{"compound": "Mn4AsCl5", "space_group": "C2/m", "method": "r2SCAN+U+rVV10", "V/N [Å³ per atom]": 21.7}
{"compound": "Cu2WTe4", "space_group": "I-42m", "method": "DFT-PBE", "V/N [Å³ per atom]": 30.2}
{"compound": "K4BeP2", "space_group": "R-3m", "method": "LAK", "V/N [Å³ per atom]": 31.8, "experiment": "volume = 32.36 Å³/atom (diffraction)"}
{"compound": "Sr2TaMoO6", "space_group": "I4/m", "method": "r2SCAN+rVV10", "V/N [Å³ per atom]": 12.9}
{"compound": "ZnZrTa2O8", "space_group": "P2", "method": "DFT-r2SCAN", "V/N [Å³ per atom]": 11.7}
{"compound": "RbHg2F6", "space_group": "P4/m", "method": "DFT-r2SCAN", "V/N [Å³ per atom]": 19.3}
{"compound": "NO3Br", "space_group": "Pnma", "method": "r2SCAN+rVV10", "V/N [Å³ per atom]": 16.6}
{"compound": "Y(BH4)Br2", "space_group": "Imm2", "method": "r2SCAN+rVV10", "V/N [Å³ per atom]": 16.8}
{"compound": "Rb2Sr2Ir2O9", "space_group": "P3", "method": "DFT-r2SCAN", "V/N [Å³ per atom]": 16.2}
{"compound": "Na5PuO6", "space_group": "C2/m", "method": "DFT-r2SCAN", "V/N [Å³ per atom]": 12.7}
{"compound": "KPtBi", "space_group": "P2_13", "method": "DFT-r2SCAN", "V/N [Å³ per atom]": 32.2}
{"compound": "Pb2La2O7", "space_group": "Cmc2_1", "method": "DFT-r2SCAN", "V/N [Å³ per atom]": 15.3}
{"compound": "HgB3O5", "space_group": "P-1", "method": "r2SCAN+rVV10", "V/N [Å³ per atom]": 11.5}
{"compound": "TaTe2", "space_group": "Pmma", "system": "treated as non-magnetic", "method": "r2SCAN+rVV10", "V/N [Å³ per atom]": 27.1, "experiment": "TaTe2 (C2/m): volume = 26.32 Å³/atom (diffraction)"}
{"compound": "Mn2ZnAl2P4", "space_group": "P3m1", "method": "r2SCAN+rVV10", "V/N [Å³ per atom]": 19.0}
{"compound": "La2AlMoO6", "space_group": "R-3", "method": "DFT-r2SCAN", "V/N [Å³ per atom]": 12.1}
{"compound": "ZrGeTe4", "space_group": "Cmc2_1", "method": "DFT-PBE", "V/N [Å³ per atom]": 32.2, "experiment": "volume = 29.04 Å³/atom (150 K, diffraction)"}
{"compound": "CaPtSb", "space_group": "Pnma", "method": "DFT-r2SCAN", "V/N [Å³ per atom]": 22.3}
{"compound": "VO2", "space_group": "Cm", "method": "r2SCAN+U", "V/N [Å³ per atom]": 9.7, "experiment": "VO2 (P21/c): volume = 9.79 Å³/atom (diffraction)"}
{"compound": "UPdSn", "space_group": "P63/mmc", "method": "DFT-r2SCAN", "V/N [Å³ per atom]": 20.9}
{"compound": "Cr5V3O16", "space_group": "C2", "method": "r2SCAN+U", "V/N [Å³ per atom]": 9.7}
{"compound": "Dy2OS2", "space_group": "P2_1/c", "method": "DFT-r2SCAN", "V/N [Å³ per atom]": 19.2, "experiment": "volume = 19.29 Å³/atom (diffraction)"}
{"compound": "RbY2Cl7", "space_group": "Cmmm", "method": "DFT-r2SCAN", "V/N [Å³ per atom]": 30.3}
{"compound": "YNi6Sn2", "space_group": "P6mm", "method": "DFT-r2SCAN", "V/N [Å³ per atom]": 14.8}
{"compound": "CoAsO4", "space_group": "P3121", "method": "r2SCAN+U", "V/N [Å³ per atom]": 14.4}
{"compound": "Th3UO8", "space_group": "R-3m", "method": "DFT-r2SCAN", "V/N [Å³ per atom]": 14.4}
{"compound": "Sr2CuZn2As3", "space_group": "P6_3/mmc", "method": "DFT-HSE06", "V/N [Å³ per atom]": 22.6}
{"compound": "AcAgO2", "space_group": "R-3m", "method": "DFT-r2SCAN", "V/N [Å³ per atom]": 21.2}
{"compound": "VReGe2As2", "space_group": "P2_1/m", "method": "DFT-r2SCAN", "V/N [Å³ per atom]": 16.1}
{"compound": "Cs2Pd3S4", "space_group": "Fmmm", "method": "DFT-r2SCAN", "V/N [Å³ per atom]": 27.0, "experiment": "Cs2Pd3S4 (C2/m): volume = 25.94 Å³/atom (diffraction)"}
{"compound": "Cs2SrSn4", "space_group": "Cmcm", "method": "DFT-PBE", "V/N [Å³ per atom]": 50.3}
{"compound": "ZnGeO3", "space_group": "Aem2", "method": "DFT-r2SCAN", "V/N [Å³ per atom]": 14.9}